Calculated properties

Crystal & Symmetry & Method & Predicted Stokes shift ΔS of the Ce³⁺ activator [eV] & Estimated PL linewidth of each Ce(III) doublet component at T = 300 K [meV] \\
\hline
orthorhombic LaYO3 & Pnma & an estimate of Ce³⁺'s light (PBEsol ΔSCF and a learned potential's force constants) & 0.37 & 241 \\
Ca6HfO8 & Fm-3m & an estimate of Ce³⁺'s light (PBEsol ΔSCF and a learned potential's force constants) & 0.27 & 216 \\
triclinic Sr$_{3}$Ge$_{2}$B$_{6}$O$_{16}$ & P$\bar{1}$ & an estimate of Ce³⁺'s light (r²SCAN+U ΔSCF and a learned potential's force constants) & 0.40 & 261 \\
rhombohedral sodium yttrium oxide & R$\bar{3}$m & an estimate of Ce³⁺'s light (r²SCAN+U ΔSCF and a learned potential's force constants) & 0.24 & 208 \\
orthorhombic GdCsSiS$_{4}$ & P2$_{1}$2$_{1}$2$_{1}$ & an estimate of Ce³⁺'s light (PBEsol ΔSCF and a learned potential's force constants) & 0.29 & 213 \\
trigonal MgCa$_{2}$O$_{3}$ & P$\bar{3}$m1 & an estimate of Ce³⁺'s light (PBEsol ΔSCF and a learned potential's force constants) & 0.23 & 202 \\
orthorhombic HgSrSiS$_{4}$ & Ama2 & an estimate of Ce³⁺'s light (r²SCAN+U ΔSCF and a learned potential's force constants) & 0.15 & 147 \\
BaSrSiS4 & P21/m & an estimate of Ce³⁺'s light (r²SCAN+U ΔSCF and a learned potential's force constants) & 0.51 & 275 \\
hexagonal BaGaBO$_{3}$F$_{2}$ & P6$_{3}$/m & an estimate of Ce³⁺'s light (r²SCAN+U ΔSCF and a learned potential's force constants) & 0.34 & 228 \\
Y3InO6 & R-3 & an estimate of Ce³⁺'s light (r²SCAN+U ΔSCF and a learned potential's force constants) & 0.20 & 197 \\
Rb2KYF6 & P21/c & an estimate of Ce³⁺'s light (r²SCAN+U ΔSCF and a learned potential's force constants) & 0.42 & 256 \\
triclinic SrBa$_{3}$Sb$_{2}$O$_{9}$ & P$\bar{1}$ & an estimate of Ce³⁺'s light (r²SCAN+U ΔSCF and a learned potential's force constants) & 0.33 & 261 \\
Gd$_{3}$Ga$_{5}$O$_{12}$ garnet & - & an estimate of Ce³⁺'s light (PBEsol ΔSCF and a learned potential's force constants) & 0.31 & 241 \\
monoclinic HfCa$_{3}$Si$_{2}$O$_{9}$ & P2$_{1}$/c & an estimate of Ce³⁺'s light (r²SCAN+U ΔSCF and a learned potential's force constants) & 0.26 & 205 \\
Gd2O3 & Ia-3 & an estimate of Ce³⁺'s light (PBEsol ΔSCF and a learned potential's force constants) & 0.36 & 255 \\
tetragonal SnSrLi$_{2}$S$_{4}$ & I$\bar{4}$2m & an estimate of Ce³⁺'s light (r²SCAN+U ΔSCF and a learned potential's force constants) & 0.10 & 122 \\